Simulation summary

According to PBE+D3, ordered AlTe0.5Se0.5 [R3m] has an elastic modulus C13 of 10.36 GPa, an elastic modulus C33 of 33.77 GPa and an elastic modulus C44 of 8.30 GPa.

Experiment gives MgSiO3 (enstatite, Pbca) at ambient pressure a band gap of 8.8 eV (300 K, normal-incidence specular reflectance). According to HSE06@PBE, MgSiO3 (magnesium metasilicate) [Cm] (at a pressure of 10 GPa) has a theoretical minimum direct band gap of 4.136 eV.

At the PBE+D3(BJ) level, ordered W0.5Mo0.5SSe [P-6m2] ((0001)-plane biaxial strain: +1%) (remark: without LO-TO splitting) shows a highest phonon wavenumber at q = 0 (without LO–TO splitting) of 419 cm^-1.

At the HSEsol level, YScSi2O7 [C2] shows a theoretical minimum direct band gap of 6.690 eV.

Measurements on Sn (Fd-3m) find a band gap of 0 eV (at an unstated temperature). According to rVV10, hexagonal diamond tin has a theoretical band-gap energy of 0.00 eV.

At the MACE-MPA-0 (machine-learned potential) level, ordered Li2HgSi0.5Ge0.5O4 [Pm] shows a cell volume per atom of 12.2 Å3/atom.

According to PBE+D3(BJ), AlB3N4 [Imm2] (at a pressure of 2 GPa) has a distance from Al to its farthest first-shell neighbor of 1.692 Å and a volume change of -5.488 %.

At the LDA level, YGaO3 [P63/mmc] (remark: doubtful: it includes the strain energy of another functional's geometry) shows an E_form of -3.06 eV/atom.

According to WC, HfGeO4 (hafnium germanate) [P-421m] ((001)-plane biaxial strain: +2.4%) has a harmonic average of the effective mass of holes over crystal directions of 2.026 m_e.

According to HSE06@PBE, Cs2SnPbCl3Br3 [Pm] (at a pressure of 1.5 GPa) has a theoretical minimum direct band gap of 1.717 eV.

According to LDA, MgI2 [R-3m] has a min. optical phonon freq. at Γ (imag. as negative) of 66.05 cm^-1.

According to PBEsol, ordered Ta0.25Nb0.75C [R-3m] has a cell volume per atom of 11.0 Å3/atom.

At the SevenNet-0 (machine-learned potential) level, NaCrTe2 [R-3m] shows a min. optical phonon freq. at Γ (imag. as negative) of 84.39 cm^-1.

At the r2SCAN+D3(BJ) level, Al5P2As3 [Cm] (remark: doubtful: it includes the strain energy of another functional's geometry) shows an E_form of -0.65 eV/atom.

At the HSE06 level, a sheet of HfSnSeS3 shows a theoretical band-gap energy of 0.98 eV.

At the GFN1-xTB (tight binding) level, SnGe9Si2 [P3m1] (+2.4% equibiaxial strain in (0001), other strain components zero) shows an energy relative to the unstrained structure of 13.18 meV per atom and an average in-plane stress (tensile positive) of 3.351 GPa.

At the PBE level, Ba3HfTi2O9 [P4mm] (-3% [001] uniaxial strain) (remark: doubtful) shows a harmonic average of the effective mass of holes over crystal directions of 1.289 m_e.

According to PET-OMAD-S (machine-learned potential), Ga2BAl3N6 [P31m] (-1% biaxial strain in the (0001) plane) has an energy relative to the unstrained structure of 3.102 meV per atom and an average in-plane stress (tensile positive) of -5.156 GPa.

Experiment gives CrSi2 (P6222) a highest zone-centre phonon of 456 cm⁻¹ (the highest Raman-active mode, at 295 K, by Raman spectroscopy, on a single crystal). At the PET-MAD-S 1.6 (machine-learned potential) level, hexagonal chromium disilicide (+2.4% [0001] uniaxial strain) (remark: without LO-TO splitting) shows a highest phonon wavenumber at q = 0 (without LO–TO splitting) of 451 cm^-1.

Measurements on unstrained BaSi2 (P-3m1) find a volume of 25.20 Å³/atom (diffraction). According to PBE, trigonal BaSi2 [P-3m1] (-4.5% biaxial strain in the (0001) plane) has a cell volume per atom of 24.1 Å3/atom.

According to LDA, PbZnSe2 [R-3m] has a theoretical band-gap energy of 0.00 eV.

According to PBE+U, Rb2KFeO3 [C2/m] has a cell volume per atom of 20.6 Å3/atom.

Measurements on KBr (Fm-3m) find a band gap of 7.6 eV. At the LDA level, rock-salt potassium bromide shows a theoretical band-gap energy of 3.97 eV.

At the rigid-ion Morse (force field) level, ordered Mg0.5Zn0.5O [P3m1] (+3.6% [0001] uniaxial strain) shows a cell volume per atom of 12.0 Å3/atom.

According to LDA, ordered NbW0.5Mo0.5Te4 [Pmm2] (remark: doubtful: it includes the strain energy of another functional's geometry) has an E_form of -0.32 eV/atom.

Measurements on BaTiO3 (Amm2) find a volume of 12.85 Å³/atom (diffraction). According to rigid-ion Morse (force field), BaTiO3 (barium titanate) [Amm2] (remark: doubtful) has a cell volume per atom of 12.8 Å3/atom.

According to PBE, TiTaMo4 [Amm2] has a theoretical band-gap energy of 0.00 eV.

According to PBEsol, B8N7P [Pm] (-0.8% [010] uniaxial strain) has a cell volume per atom of 6.5 Å3/atom.

At the PBE level, HfZrRuN3 [P-3m1] (in the HfZrNbN3 lattice) shows a mean density of states in a window of roughly ±0.4 eV centred on E_F of 0.311 states/eV per atom.

According to r²SCAN, ordered Sc0.75Ga0.25N [P21/m] has a theoretical band-gap energy of 0.94 eV.

At the PBEsol level, Hf2Zr3Ti2N7 [C2/m] shows a cell volume per atom of 11.0 Å3/atom.

At the r²SCAN level, ordered Sn0.125Ge0.125Si0.75 [R3m] shows a theoretical minimum direct band gap of 0.423 eV.